## BeSiAs2(100) surface in #33
r2SCAN+rVV10 results
E_surf: 1.04 J m-2

## Ga7Sn8MoF40 in #2
r2SCAN results
modulus of rigidity: 19 GPa
E: 47 GPa

## potassium amide in #11, scheme: MBD-FI, parts: layers
HSE06+TS (on r2SCAN+rVV10's structures) results
remark: unreliable with an alkali metal
interlayer binding energy at the HSE06+TS level: 105.5 meV/Å²

## CsAu4Bi12 in #204
r2SCAN+rVV10 results
V/N: 31.0 A^3/atom

## Ag2P3O9(10-10) surface in #193
r2SCAN results
E_surf: 0.33 J m-2

## Ba3NiO4 in R-3c
HSE06 results
remark: the magnetic order is undecided
total magnetic moment per atom: 0.00 Bohr magnetons per atom

## lithium thioantimonate in #31
HSE06 results
calculated band gap: 3.33 eV

## Ba3Cu4Sb4(80-1) surface in #12
r2SCAN results
E_surf: 0.52 J m-2

## cubic strontium zirconium oxide(110) surface in #221
r2SCAN+rVV10 results
valence band maximum below the vacuum level: 6.07 eV

## Ti2CuSb3 in #115
r2SCAN results
V/N: 19.8 A^3/atom
experiment: volume = 22.18 Å³/atom (diffraction)

## BiAlTeO6 in P312
HSE06 results
calculated band gap: 3.88 eV

## Ta2Ni3S8 in #55
r2SCAN+rVV10 results
total magnetic moment per atom: 0.00 Bohr magnetons per atom